Calculated properties

Compound & Space group & System & Theory & Result & lab value \\
\hline
monoclinic scandium vanadium fluoride (Sc2V3F15) & P2/m & - & r2SCAN+U & volume per atom 16 Å³/atom & - \\
cubic calcium nickel oxide (CaNiO2) & Fd-3m & element: Ni & PBEsol+U+V (U and V by linear response) & largest magnetic moment on any atom calculated with PBEsol+U+V 1.70 μ_B & - \\
tetragonal magnesium titanium oxide (MgTi2O4) & P-4m2 & - & PBE & E_f -2.8 eV per atom & - \\
hexagonal NaSnBi intermetallic & P6_3mc & - & HSE06 & crystallographic density Dx 5.78 g cm⁻³ & - \\
orthorhombic titanium tin sulfide (TiSnS3) & Pnma & - & HSE06 & calculated smallest direct band-gap energy Eg,dir 0.84 eV & - \\
monoclinic PO2 & Cm & - & r2SCAN+rVV10 & modulus of elasticity in tension 58 GPa & - \\
rhombohedral lithium copper tin bromide (LiCuSnBr6) & R3 & - & HSEsol & volume per atom 26 Å³/atom & - \\
orthorhombic barium manganese oxide (Ba4MnO5) & Immm & - & r2SCAN+U & calculated E_gap 0.0 eV & - \\
orthorhombic strontium mercury selenide (SrHgSe2) & Pmc2_1 & - & a Pourbaix diagram (r2SCAN+rVV10, with tabulated energies of ions and oxides) & max. dissolved or volatilized atom fraction (O and H not counted, pH 7, E = −0.7 to 0.7 V) 75 %; volume of O-bearing solid corrosion products normalised to the parent volume where the parent is least stable in the −0.7 to 0.7 V window at pH 7 0.0; highest energy above the Pourbaix hull at pH 7 for potentials from −0.7 to 0.7 V 0.67 eV per atom & - \\
monoclinic europium orthosilicate & P2_1 & - & PBE & site magnetic moment (max.) 6.71 μ_B; magnetisation μ0M 1.51 T; energy of the lowest non-ferromagnetic order relative to the ferromagnetic state 5 meV per magnetic atom & Eu2SiO4 (P21/c): ordered moment 6.45 μB (for Eu, saturation magnetization per Eu ion); Eu2SiO4 (orthorhombic, Pnma): saturation moment per atom 1.86 μB (single crystal, 0 K) \\
hexagonal Ti3Re3Si2B & P-62m & - & PBE & volume per atom 14 Å³/atom & - \\
tetragonal chromium cobalt boride (Cr5CoB4) & P4/m & spin-paired calculation & PBE & volume per atom 9 Å³/atom & - \\